First-principles data

Measurements on SrSeO4 (P21/c) find a volume of 14.52 Å³/atom (diffraction). According to HSE06, SrSeO4 (P21/c) has a volume of 14.8 Å³/atom.
According to r2SCAN+rVV10, the (110) surface of Cd3ZnS4 (P-43m) has an electron affinity Eea calculated with a semilocal XC functional of 4.62 eV and a semilocal ionisation potential IP = E_vac − EV of 6.34 eV.